Simulation summary

1. MnNi₃ in P6₃/mmc, hexagonal, transition: Curie: PBE linear response, Monte Carlo Curie temperature from linear-response exchange parameters 447 K; vs measured: MnNi3 (long-range ordered, Pm-3m): Curie temperature 480 °C (long-range ordered state, approximate)
2. Cs2LaInCl6 in Fm-3m: DFT (r2SCAN) ΔEf -2.19 eV atom⁻¹
3. Mg₃NiSi₂Y in P4/nmm, tetragonal: DFT-PBE calculated E_gap 0.00 eV
4. Be₂LiN₂Na in Aea2, orthorhombic: r2SCAN+rVV10 ρ 1.97 g cm⁻³, decomposition energy (negative if stable) 29 meV per atom, E_coh 4.22 eV atom⁻¹
5. NaSbZn in P4/nmm, tetragonal: r2SCAN+rVV10 ρ 4.89 g cm⁻³, decomposition energy (negative if stable) 11 meV per atom, E_coh 2.26 eV atom⁻¹
6. Bi₆KPr in Fm3̄m, cubic: DFT (r2SCAN) ΔEf -0.34 eV atom⁻¹
7. AuCs₂I in R3̄m, rhombohedral: hybrid DFT (HSE06) mean atomic volume 54.9 Å^3/atom
8. AgCuF8 in C2/m: DFT-PBE ρ 3.44 g cm⁻³, E_coh 2.42 eV atom⁻¹, total density of states (TDOS) at EF 0.63 per eV per atom
9. GdRhBi in F-43m: DFT (r2SCAN) G 37 GPa, modulus of elasticity 97 GPa
10. PdYZn in P6̄2m, hexagonal: DFT (r2SCAN) total magnetic moment per atom 0.00 Bohr magnetons per atom
11. BaFInO₂ in P4/mmm, tetragonal: DFT (r2SCAN) ΔEf -2.65 eV atom⁻¹
12. CsCuO2 in Cmcm, no spin: DFT (r2SCAN) ΔEf -1.14 eV atom⁻¹
13. Rb2NiVCl6 in Fm-3m: r2SCAN+rVV10 ΔEf -1.79 eV atom⁻¹
14. EuGe₂Ru₂ in Fddd, orthorhombic: DFT (r2SCAN) G 40 GPa, modulus of elasticity 108 GPa
15. beta-NaFeO2-type InLiS₂: DFT (r2SCAN) electron effective mass in the lightest direction 0.32 m0, effective electron mass mn* in the direction of largest mass 0.41 m0, electron DOS mass 0.34 m0, energy separation to the next conduction band at the CBM 0.86 eV, closest approach in energy of the next band to the lowest conduction band in the vicinity of the CBM 0.76 eV, lowest hole effective mass in any crystal direction 1.36 m0
16. LaO₅SrTa in Cmc2₁, orthorhombic: hybrid DFT (HSE06) calculated direct gap Eg^dir 4.57 eV
17. Sr3CrRuO7 in I4mm: DFT (r2SCAN) total magnetic moment per atom 0.01 Bohr magnetons per atom
18. hexagonal CoO₃Sr: r2SCAN+U mean atomic volume 11.9 Å^3/atom; vs measured: CoO3Sr (Pm-3m): volume 11.23 Å³/atom (diffraction)
19. LiBaI2Br in Cmcm: DFT (r2SCAN) ΔEf -1.93 eV atom⁻¹
20. NbSeBr in R3m: DFT (r2SCAN) ΔEf -1.10 eV atom⁻¹
21. La7Ir3 in P63mc: DFT-PBE total magnetic moment per atom 0.00 Bohr magnetons per atom
22. Nb9O18I10 in C2/m: a learned potential, harmonic, on a structure that the potential relaxed and DFT didn't minimum optical mode frequency at Γ from a machine-learning force field (MLFF, imaginary modes negative) 16 cm⁻¹, maximum phonon frequency at Γ from a machine-learned interatomic potential (no NAC) 808 cm⁻¹, MLIP-predicted frequency of the softest cell-doubling mode (negative for an unstable mode) -2 cm⁻¹, phonon ω_max (MLIP) 971 cm⁻¹
23. MgZrF6 in Fm-3m: hybrid DFT (HSE06) mean atomic volume 15.9 Å^3/atom
24. BeMoSi in P4/nmm, tetragonal: DFT-PBE ρ 5.97 g cm⁻³, E_coh 5.02 eV atom⁻¹, total density of states (TDOS) at EF 0.65 per eV per atom